{"compound": "Ca₂HfZrSbP₃", "space_group": "Pm, monoclinic", "system": "+1% isotropic strain within the (001) plane", "method": "PET-MAD-S 1.6 (machine-learned potential)", "lowest q = 0 optical phonon frequency ν_opt (minus sign if imaginary) [cm⁻¹]": 70.02}
{"compound": "YAu₃P", "space_group": "P4mm, tetragonal", "method": "rSCAN", "DOS within ~0.2 eV of EF [states/eV per atom]": 0.311}
{"compound": "Ti₃NiPd₂Ge₃", "space_group": "Amm2, orthorhombic", "system": "+4.5% [100] uniaxial strain", "method": "HSE", "cell volume per atom [Å³ per atom]": 15}
{"compound": "AgInTe2", "space_group": "R3m", "experiment": "AgInTe2 (chalcopyrite, I-42d): bulk modulus = 29.6 GPa", "method": "GGA-PBEsol", "bulk modulus B0 [GPa]": 43}
{"compound": "LiScO₂ (lithium scandate)", "space_group": "I-42d, tetragonal", "method": "GGA-PBEsol", "εs": 8}
{"compound": "NiMgGe", "space_group": "P4/nmm, tetragonal", "method": "HSE", "DOS within ~0.2 eV of EF [states/eV per atom]": 0.435}
{"compound": "MgScInAl", "space_group": "Pmmm, orthorhombic", "method": "HSE12s", "cell volume per atom [Å³ per atom]": 20}
{"compound": "GeSe₂ (germanium diselenide)", "space_group": "I-42d, tetragonal", "system": "biaxially strained by +3% in the (110) plane, cell otherwise fixed", "experiment": "unstrained GeSe2 (amorphous): optical gap = 2.2 eV (optical absorption)", "method": "MN15", "theoretical bandgap energy [eV]": 4.1}
{"compound": "ordered Mg₀.₅Zn₀.₅Y", "space_group": "P4/mmm, tetragonal", "method": "GGA-PBEsol", "C13 [GPa]": 41.59, "C33 [GPa]": 56.02, "C44 [GPa]": 46.15, "direction-averaged ωp [eV]": 2.754, "ħω_p,ab [eV]": 2.357, "Drude ħω_p (c-axis component) [eV]": 3.412}
{"compound": "chalcopyrite magnesium silicon nitride", "system": "+4.5% [110] uniaxial strain", "experiment": "MgSiN2 (Pna21): smallest direct gap = 6.35 eV (film, optical transmittance)", "method": "WC", "theoretical minimum direct band gap [eV]": 3.581}
{"compound": "Cd₃ZnS₂Se₂", "space_group": "R3m, rhombohedral", "method": "PET-OMat-S (machine-learned potential)", "remark": "without LO-TO splitting", "maximum zone-center phonon frequency (no LO-TO splitting) [cm⁻¹]": 296}
{"compound": "Cs₄AuCuAs₂", "space_group": "C2/m, monoclinic", "system": "+1.5% [100] uniaxial strain, lateral dimensions fixed", "method": "r2SCAN+rVV10", "energy relative to the unstrained structure [meV/atom]": 0.842, "uniaxial stress (tension positive) [GPa]": 0.512}
{"compound": "wurtzite-derived Zn₂PN₃", "system": "+1% isotropic strain within the (010) plane", "method": "GGA-PBEsol", "remark": "without LO-TO splitting", "maximum zone-center phonon frequency (no LO-TO splitting) [cm⁻¹]": 959}
{"compound": "CaMgInZn3", "space_group": "I4/mmm", "method": "LDA", "remark": "doubtful", "DOS within ~0.4 eV of EF [states/eV per atom]": 0.318}
{"compound": "Ca₄La₄IrRu", "space_group": "I4/mmm, tetragonal", "system": "+0.5% isotropic strain within the (001) plane", "method": "GGA-PBEsol", "DOS within ~0.2 eV of EF [states/eV per atom]": 0.881, "energy relative to the unstrained structure [meV/atom]": 0.372, "average in-plane stress (tensile positive) [GPa]": 0.434}
{"compound": "tetragonal lead titanate", "space_group": "P4mm, tetragonal", "system": "+3% isotropic strain within the (110) plane", "method": "HSE", "theoretical bandgap energy [eV]": 3.2}
{"compound": "GaAlNSb", "space_group": "P-4m2, tetragonal", "method": "r²SCAN", "crystallographic density Dx [g/cc]": 5.229, "mean distance to the closest neighbouring atom [Å]": 2.162, "unit-cell parameter a [Å]": 3.278, "lattice constant c [Å]": 13.74, "⟨dNN⟩ (Sb site, 4-fold coordination) [Å]": 2.886}
{"compound": "CaPd₂Sn", "space_group": "R-3m, rhombohedral", "system": "+4.5% [1-100] uniaxial strain", "method": "GGA-PBEsol", "remark": "without LO-TO splitting", "maximum zone-center phonon frequency (no LO-TO splitting) [cm⁻¹]": 234}
{"compound": "MnP-type vanadium monosulfide", "method": "CHGNet 0.3.0 (machine-learned potential)", "remark": "without LO-TO splitting", "maximum zone-center phonon frequency (no LO-TO splitting) [cm⁻¹]": 418}
{"compound": "Rb₃BAs₂", "space_group": "C2/c, monoclinic", "system": "+1.8% [001]/[010] shear strain", "method": "GGA-PBEsol", "remark": "without LO-TO splitting", "maximum zone-center phonon frequency (no LO-TO splitting) [cm⁻¹]": 973}
{"compound": "orthorhombic bismuth metasilicate", "space_group": "Cmc2₁, orthorhombic", "system": "-1% isotropic strain within the (100) plane", "method": "HSE", "theoretical minimum direct band gap [eV]": 4.146}
{"compound": "RbVF₆", "space_group": "R-3m, rhombohedral", "method": "GGA-PBEsol", "heat of formation [eV/atom]": -2.9}
{"compound": "CsRbLi2Br4", "space_group": "Amm2", "method": "rSCAN", "remark": "doubtful", "hole eff. mass (directional harmonic avg.) [m_0]": 1.343}
{"compound": "Ca₄BiSeSI", "space_group": "I-4m2, tetragonal", "method": "PET-OMAD-S (machine-learned potential)", "cell volume per atom [Å³ per atom]": 28}